| crystal | symmetry | system | functional | remark | result | measured |
|---|---|---|---|---|---|---|
| BaSrRu2O6 | P4/mmm | - | DFT (r2SCAN) | - | calculated band gap 0.00 eV | - |
| Sc2GaN3 | P-3m1 | -2.4% uniaxial strain along [11-20] | DFT (PBEsol) | - | lowest optical phonon at the zone centre (negative if imaginary) 92.07 cm⁻¹ | - |
| ordered CdSe0.5Te0.5 | P3m1, #156 | - | DFT (PBE) | - | volume 33.0 Å³ per atom | - |
| α-cristobalite silicon(IV) oxide | P4_12_12, #92 | - | DFT (PBE) | - | static permittivity 4.0 | static permittivity = 3.81 (cristobalite, ceramic, microwave frequency) |
| ordered Sc0.5In0.5N | C2/m, #12 | +0.75% biaxial strain parallel to (001) | DFT (LDA) | - | calculated band gap 1.71 eV | - |
| Ba2 Co1 O7 Si2 | P-42_1m, #113 | - | DFT (PBEsol) | - | lattice constant a 8.204 Å; lattice constant c 5.408 Å; density 4.578 g/cm³; mean distance to the nearest neighbour 1.832 Å; shortest distance from Si to its first shell of neighbours 1.613 Å; longest distance from Si to its first shell of neighbours 1.679 Å | a = 8.171, c = 5.337 Å (293 K, diffraction) |
| barium tungsten sulfide Ba3WS6 | Fm-3m, #225 | - | DFT (PBE) | - | volume 29.5 Å³ per atom | - |
| C6 Si5 Ta1 | P3m1, #156 | -1.6% biaxial strain parallel to (11-20) | DFT (r2SCAN) | - | strain normal to the (11-20) plane 0.680 % | - |
| YN (yttrium(III) nitride) | Fm-3m, #225 | cell parameters taken from LuN | DFT (r2SCAN) | without LO-TO splitting | top optical phonon 262 cm⁻¹ | - |
| Ni3Cu4 | I4/mmm | at 8 GPa | DFT (r2SCAN) | - | net moment 0.15 μB per atom | - |
| CaH2 (calcium dihydride) | Fm-3m, #225 | under 16 GPa | r2SCAN0 | - | calculated band gap 1.43 eV | - |
| ordered Ge0.3Si0.7 | Imm2, #44 | +0.8% biaxial strain parallel to (001) | GFN1-xTB (tight binding) | doubtful: the gap is so narrow that the bands may be inverted | mean electron mass 0.25 electron masses | - |
| Cd5 Hg2 S6 Te1 | R3m, #160 | - | DFT (PBEsol) | - | density 5.801 g/cm³; mean distance to the nearest neighbour 2.549 Å; lattice constant a 4.197 Å; lattice constant c 72.24 Å; mean distance from the Cd site to its 4 nearest neighbours 2.585 Å | - |
| lead mercury telluride Pb3Hg2Te5 | C2/m, #12 | -2.4% biaxial strain parallel to (100) | DFT (PBEsol) | - | lattice constant a 14.93 Å; lattice constant b 4.349 Å; lattice constant c 10.55 Å; density 9.157 g/cm³; mean distance to the nearest neighbour 3.051 Å; shortest distance from Pb to its first shell of neighbours 3.144 Å | - |
| Cu2 Fe1 Si1 Te4 | Fmm2, #42 | - | mBJ | - | largest spin moment on one atom 3.162 μB | - |
| Pb2HfTaO6 | P4/mmm | - | DFT (r2SCAN) | - | density of states within about 0.2 eV of the Fermi level 0.364 states/eV per atom | - |
| wurtzite cadmium(II) telluride | - | - | optB88-vdW | - | bulk modulus 37 GPa | CdTe (F-43m): bulk modulus = 42.1 GPa |
| beta-Si3N4 | P63/m | at 4 GPa | PET-MAD-S 1.6 (machine-learned potential) | without LO-TO splitting | top optical phonon 1067 cm⁻¹ | Si3N4 (P63/m) at ambient pressure: highest zone-centre phonon = 1047 cm⁻¹ (Raman) |
| barium zirconium lead oxide Ba2ZrPbO6 | P4/mmm, #123 | - | WC | - | mean electron mass 0.28 electron masses | - |
| intermetallic RuAl3 | R-3m, #166 | - | DFT (PBEsol) | - | energy of formation -0.23 eV per atom | - |
| tungsten molybdenum titanium silicide WMoTiSi3 | Amm2, #38 | - | DFT (PBEsol) | - | energy of formation -0.38 eV per atom | - |
| iron lead oxide Fe6PbO8 | I4/mmm, #139 | - | PBE+U | - | net moment 0.00 μB per atom | - |
| strontium manganese bismuth oxide Sr5Mn2BiO10 | I4/mmm, #139 | - | DFT (r2SCAN) | - | largest spin moment on one atom 3.340 μB | - |
| ordered Mg0.4Zn0.6O | Cm, #8 | -2.4% biaxial strain parallel to (001) | DFT (r2SCAN) | doubtful | hole mass (harmonic mean over directions) 0.850 m_e | - |